Simulation summary

When Au4N3Br3 (C2) is calculated with r2SCAN meta-GGA, the volume is 20 Å³/atom. We ran optB88-vdW on CO2 (P4_2/mnm) (at 9 GPa) and found that its volume is 8 Å³/atom. As measured, CO2 (Pa-3) at ambient pressure has a volume of 14.82 Å³/atom (150 K, diffraction). When Li7Pb2 (Cmmm) (+1.5% uniaxial strain along [100]) is calculated with r2SCAN meta-GGA, the volume is 19 Å³/atom. As measured, unstrained Li7Pb2 (P-3m1) has a volume of 18.66 Å³/atom (diffraction). When ZrI4 (C2/c) (-2.25% biaxial strain in the (001) plane) is calculated with PBE+D3(BJ), the volume is 38 Å³/atom. We ran DFT (PBEsol) on Co2PtPdNi4 (Pmmm) and found that its volume is 12 Å³/atom. When Mn4Te3Se (Pm-3m) is calculated with DFT (PBEsol) (remark: not the ground state), the volume is 21 Å³/atom. We ran DFT (PBEsol) on LaAgPb5 (P4/mmm) and found that its volume is 29 Å³/atom. We ran GFN1-xTB (tight binding) on VN (P4/nmm) (at 4 GPa) (remark: doubtful) and found that its volume is 8 Å³/atom. In experiments on VN (Fm-3m) at ambient pressure, the volume is 8.82 Å³/atom (293 K, diffraction). When ZrNbN2 (P4/mmm) (-3.6% biaxial strain in the (110) plane) is calculated with r2SCAN meta-GGA, the volume is 11 Å³/atom. We ran MACE-MPA-0 (machine-learned potential) on TaMo7 (C2/m) and found that its volume is 16 Å³/atom. When B2 MgY (Pm-3m) is calculated with DFT-LDA, the volume is 25 Å³/atom. Experimentally, it has a volume of 27.20 Å³/atom (diffraction). We ran r²SCAN+rVV10 on RuNi (P4/mmm) and found that its volume is 12 Å³/atom.